Mo3Co3Al2 [R32, rhombohedral] by HSE06 → computed band gap 0.00 eV
Ir2Pt [Immm, orthorhombic] by LAK → computed band gap 0.00 eV
Ag4TiTe3S [Cm, monoclinic] by LDA → computed band gap 0.90 eV
Sc2InYN4 [R-3m, rhombohedral] by r²SCAN → computed band gap 1.11 eV
geikielite (magnesium metatitanate) by vdW-DF-cx → computed band gap 3.62 eV [lab value: band gap 3.7 eV (298 K)]
Co2ZrGe2 [I4/mmm, tetragonal] by HSE06 → computed band gap 0.00 eV
MnCoZn4 [P4/mmm, tetragonal], -3% strain applied along the [100] axis by HSE06 → computed band gap 0.00 eV
N2Te3O2 [C2/c, monoclinic] by HSE12 → computed band gap 0.00 eV
Y2NbVO8 [I-4] by HSE06 → computed band gap 4.48 eV
Mo2AlRh [I4/mmm] by HSE06 → computed band gap 0.00 eV
FrGaO2 [I-42d, tetragonal] by LDA+SOC → computed band gap 2.70 eV
ScTiNbAu [P4mm] by r²SCAN → computed band gap 0.00 eV
CoAl4 [R-3m, rhombohedral] by HISS → computed band gap 0.00 eV
ZrInZn2 [I-4m2] by rev-vdW-DF2 → computed band gap 0.00 eV
LiSrAs [P-6m2], on the lattice of LiSrP by HSE06 → computed band gap 1.23 eV
MgMoIr2 [P4/mmm, tetragonal] by HSE06 → computed band gap 0.00 eV
Mg2C (dimagnesium carbide) [Fm-3m, cubic], +3% isotropic strain within the (001) plane by DD-r²SCANH → computed band gap 1.51 eV
Ti3In2Al [P4/mmm, tetragonal] by rMS-RPBEl → computed band gap 0.00 eV
ordered Sc0.5Al0.5N [P-4m2, tetragonal], pressurized to 1.5 GPa by GW (G0W0@PBE) → computed band gap 3.13 eV
PdNiGa [P4/nmm, tetragonal] by HSE06 → computed band gap 0.00 eV
Ta (tantalum metal) [Im-3m, cubic], -1.2% strain applied along the [111] axis by HISS+SOC → computed band gap 0.00 eV [lab value: unstrained Ta (Im-3m): band gap 0 eV (a metal, no gap)]
ZrVRu2 [P4/mmm, tetragonal], in the ZrTaRu2 lattice by SCAN+rVV10 → computed band gap 0.00 eV
Cu2GaAlSe4 [I-4, tetragonal], +1.8% shear deformation between [110] and [001] by AM05 → computed band gap 0.55 eV [lab value: unstrained CuAl0.5Ga0.5Se2 (alloy): band gap 2.21 eV (single crystal, 10 K, from A exciton series, wavelength-modulated reflectivity)]
ordered Mg0.2Zn0.8Se [I-4, tetragonal] by r²SCAN0 → computed band gap 3.64 eV